Calculated properties

HfTaCSb [P63mc] was studied in DFT (r2SCAN), where its cell volume per atom equals 17 Å³/atom.
Within hybrid DFT (HSE06), TlCu2Bi [Pmmn] is found to have a calculated energy gap of 0.0 eV.
Within DFT (r2SCAN), Cu2ZnSnS4 [I-42m] is found to have an a-axis length of 5.404 Å, a cell length c of 10.85 Å, a crystal density of 4.604 g/cm^3 and an average nearest-neighbour interatomic distance of 2.320 Å. In experiments on Cu2ZnSnS4 (I-42m), a = 5.434, c = 10.856 Å (single crystal, single-crystal diffraction) and the density is 4.54 g/cm³ (kesterite, powder, measured density, not X-ray, direct density measurement).
Ni2CuZn [C2/m] (in the unit cell of Ir2CuZn) was studied in PBEsol+SOC, where its net magnetization equals 0.1 Bohr magnetons per atom.